Simulation summary

Compound  Space group  Case  experiment  Theory  Result
AuCaAs  P6₃/mmc  -  a = 4.378, c = 7.939 Å (hexagonal, powder XRD)  DFT (PBEsol)  lattice parameter a 4.386 Å; c-axis lattice parameter 7.859 Å; ρ_calc 7.913 g/cm^3; average nearest-neighbor distance 2.757 Å; shortest center-to-vertex distance in the Au coordination polyhedron 2.532 Å; maximum first-shell bond length around gold 2.532 Å
SnSi6Ge7  C2  +0.5% biaxial strain in the (100) plane  -  DFT (PBEsol)  lattice parameter a 12.51 Å; unit-cell parameter b 5.645 Å; c-axis lattice parameter 8.923 Å; ρ_calc 4.239 g/cm^3; average nearest-neighbor distance 2.417 Å; shortest center-to-vertex distance in the Si coordination polyhedron 2.398 Å
Si₄Ge₃C  P4̄3m  -  -  DFT (PBE)  lattice parameter a 5.299 Å; ρ_calc 3.820 g/cm^3; average nearest-neighbor distance 2.169 Å; shortest center-to-vertex distance in the C coordination polyhedron 2.034 Å; maximum first-shell bond length around carbon 2.034 Å
Hg2ZnTe3  Imm2  +1.5% biaxial strain in the (010) plane  -  DFT-LDA  lattice parameter a 4.505 Å; unit-cell parameter b 13.14 Å; c-axis lattice parameter 6.393 Å; ρ_calc 7.455 g/cm^3; average nearest-neighbor distance 2.675 Å; shortest center-to-vertex distance in the Zn coordination polyhedron 2.603 Å
Na2CrFeO4  Imma  -  -  PBE+U  lattice parameter a 6.218 Å; unit-cell parameter b 6.240 Å; c-axis lattice parameter 8.804 Å
Ga₄TeSeS₂  P3m1  -  -  PBE+D3(BJ)  lattice parameter a 3.777 Å; c-axis lattice parameter 31.48 Å; ρ_calc 4.693 g/cm^3; average nearest-neighbor distance 2.449 Å; shortest center-to-vertex distance in the S coordination polyhedron 2.404 Å; maximum first-shell bond length around sulfur 2.404 Å
NiPtGeSi  Pm  -0.5% equibiaxial strain in (010)  -  DFT (PBE)  lattice parameter a 5.446 Å; unit-cell parameter b 3.577 Å; c-axis lattice parameter 5.968 Å; ρ_calc 10.13 g/cm^3; average nearest-neighbor distance 2.381 Å; shortest center-to-vertex distance in the Pt coordination polyhedron 2.435 Å
WNbSi₄  Amm2  -  -  DFT (r2SCAN)  lattice parameter a 4.049 Å; unit-cell parameter b 3.306 Å; c-axis lattice parameter 12.78 Å; ρ_calc 7.556 g/cm^3; average nearest-neighbor distance 2.592 Å; shortest center-to-vertex distance in the Si coordination polyhedron 2.562 Å
tantalum(IV) carbide  P3m1  external pressure of 6 GPa  TaC (cubic, Fm-3m) at ambient pressure: density = 14.5 g/cm³ (293 K)  DFT (PBEsol)  lattice parameter a 3.377 Å; c-axis lattice parameter 27.13 Å; ρ_calc 11.96 g/cm^3; average nearest-neighbor distance 2.050 Å; shortest center-to-vertex distance in the C coordination polyhedron 2.036 Å; maximum first-shell bond length around carbon 2.072 Å
Si₃CGe₂  P3m1  external pressure of 2 GPa  -  DFT (PBEsol)  lattice parameter a 3.613 Å; c-axis lattice parameter 9.074 Å; ρ_calc 3.909 g/cm^3; average nearest-neighbor distance 2.140 Å; shortest center-to-vertex distance in the Ge coordination polyhedron 2.296 Å; maximum first-shell bond length around germanium 2.371 Å
CdZnO2  R3m  -  -  DFT (PBE)  lattice parameter a 3.417 Å; c-axis lattice parameter 17.17 Å; ρ_calc 6.019 g/cm^3; average nearest-neighbor distance 2.043 Å; shortest center-to-vertex distance in the Zn coordination polyhedron 1.962 Å; maximum first-shell bond length around zinc 2.063 Å
GePbCSn  P3m1  -  -  DFT (PBEsol)  lattice parameter a 3.987 Å; c-axis lattice parameter 6.735 Å; ρ_calc 7.354 g/cm^3; average nearest-neighbor distance 2.337 Å; shortest center-to-vertex distance in the Ge coordination polyhedron 2.567 Å; maximum first-shell bond length around germanium 2.733 Å
PtCr₂O₅  Cmcm  -  -  PBE+U  lattice parameter a 3.982 Å; unit-cell parameter b 9.703 Å; c-axis lattice parameter 9.965 Å
Sn₃CrRbO₈  Cm  -  -  PBE+U  lattice parameter a 14.87 Å; unit-cell parameter b 3.214 Å; c-axis lattice parameter 10.56 Å; β angle of the conventional unit cell 134.4 deg
Ni4AuCuSn2  R-3m  -  -  DFT-LDA  lattice parameter a 4.194 Å; c-axis lattice parameter 20.76 Å; ρ_calc 11.54 g/cm^3; average nearest-neighbor distance 2.509 Å; shortest center-to-vertex distance in the Au coordination polyhedron 2.614 Å; maximum first-shell bond length around gold 2.991 Å
GaInSb₂  Cm  +1.2% equibiaxial strain in (100)  -  DFT (PBEsol)  lattice parameter a 23.06 Å; unit-cell parameter b 4.518 Å; c-axis lattice parameter 7.842 Å; ρ_calc 5.546 g/cm^3; average nearest-neighbor distance 2.707 Å; shortest center-to-vertex distance in the In coordination polyhedron 2.802 Å